Ba₃Ho₂P₄S₁₆ (Pbcn); PBE0 (remark: 4f levels left out); calculated bandgap: 4.18 eV
NaSc(SeO₃)₂ (Pnma); vdW-DF3-opt2; a: 12.653 Å; unit-cell edge length b: 5.527 Å; lattice constant c: 8.152 Å; vs experimental value: a = 12.807, b = 5.465, c = 8.141 Å (298 K, diffraction, on the paper's own axes)
intermetallic Au₂HfAl (Fm-3m); r2SCAN+rVV10; E_form: -0.52 eV per atom
inverse Heusler Fe₂CoSi; AM05; E_form: -0.42 eV per atom
LuCoC₂ (lutetium cobalt carbide) (Amm2); r²SCAN; E_form: -0.36 eV per atom
β-AgI; SCAN; rigidity modulus μ of the isotropic aggregate: 4.50 GPa; orientation-averaged Young's modulus: 12.8 GPa; effective isotropic Poisson ratio: 0.427; c11: 35.3 GPa; c12: 26.6 GPa; c13: 25.5 GPa; vs experimental value: shear modulus 4.4 GPa (β), Young's modulus 12 GPa (β), Poisson's ratio 0.413 (wurtzite, 298 K, Hill average of measured single-crystal constants, ultrasonic pulse), C11 29.3 GPa (295 K), C12 21.3 GPa (wurtzite, 298 K), C13 19.6 GPa (wurtzite, 298 K)
L12 FeNi3 (Pm-3m); HSE; rigidity modulus μ of the isotropic aggregate: 97.7 GPa; orientation-averaged Young's modulus: 248 GPa; effective isotropic Poisson ratio: 0.270; c11: 254 GPa; c12: 143 GPa; c13: 143 GPa; vs experimental value: C11 246 GPa (298 K), C12 148 GPa (298 K)
bismuthinite (Bi₂S₃) (Pnma), geometry optimized at the r²SCAN+rVV10 level; HSE; calculated bandgap: 1.98 eV; vs experimental value: band gap 1.3 eV (298 K)
MnNi (P4/mmm); RPBE; mean atomic volume: 12.2 A^3/atom; vs experimental value: volume 11.89 Å³/atom (diffraction)
marcasite FeTe2 (Pnnm); HSE06+D3; calculated bandgap: 1.25 eV; vs experimental value: band gap 0.92 eV (thermal gap)
nickelphosphide (Ni₃P); B3LYP; net spin moment: 0.00 μB per atom
intermetallic YGa (Cmcm); GGA-PBE; net spin moment: 0.00 μB per atom